| crystal | space group | case | theory | V/N [Å³ per atom] | lab value |
|---|---|---|---|---|---|
| Ni3Ga2Sb4 | P21/c | - | r2SCAN+rVV10 | 18.7 | - |
| WSe2 (tungsten selenide) | P31m | - | r2SCAN+rVV10 | 21.5 | WSe2 (P63/mmc): volume = 20.15 Å³/atom (diffraction) |
| Ca3O2 (calcium oxide) | Fddd | - | r²SCAN | 18.1 | - |
| MnRhO2(SeO3) | P1 | - | r2SCAN+U+rVV10 | 11.6 | - |
| MnCo2Ir intermetallic | P4/nmm | - | r²SCAN | 12.4 | - |
| Rh3F4 (rhodium fluoride) | P1 | - | r²SCAN | 12.1 | - |
| Cs2AgBi intermetallic | Cmcm | - | r2SCAN+rVV10 | 42.5 | - |
| Cu2Ga5O2N | R3m | - | r²SCAN | 12.8 | - |
| zinc-blende NiC | - | - | r2SCAN+rVV10 | 9.9 | - |
| HgGaTeSeI | Cm | - | r2SCAN+rVV10 | 31.9 | - |
| ZnHf2O5 (zinc hafnium oxide) | Pnma | - | r²SCAN | 12.6 | - |
| CuTe2Cl | P21/c | - | optB86b-vdW | 27.1 | volume = 27.39 Å³/atom (diffraction) |
| AgIn(SeO4)2 | C2/m | - | r²SCAN | 14.6 | - |
| TiSi3 | P4/nmm | - | r²SCAN | 14.8 | - |
| BaFe6O10 (barium iron oxide) | Fm-3 | - | r2SCAN+U | 16.9 | - |
| Rb6As2TeSe3S4 | Cm | - | HSE | 35.7 | - |
| Rb2Au3In | Pmma | - | r²SCAN | 28.9 | - |
| ZrTaB2 (zirconium tantalum boride) | Pmc21 | spin-unpolarized | r²SCAN | 12.4 | - |
| LiThNpO6 (lithium thorium neptunium oxide) | Pbcn | - | r²SCAN | 13.0 | - |
| Mg4Te3S | Amm2 | - | r2SCAN+rVV10 | 31.4 | - |
| Fe3Ni3Sb4 (iron nickel antimonide) | C2/m | - | r2SCAN+rVV10 | 16.5 | - |
| Au3SbSe4 | C2/c | - | r2SCAN+rVV10 | 24.7 | - |
| SrCoMnN2 | R3 | - | r²SCAN | 14.1 | - |
| AgZrO3 (silver zirconium oxide) | Pc | - | r²SCAN | 12.8 | - |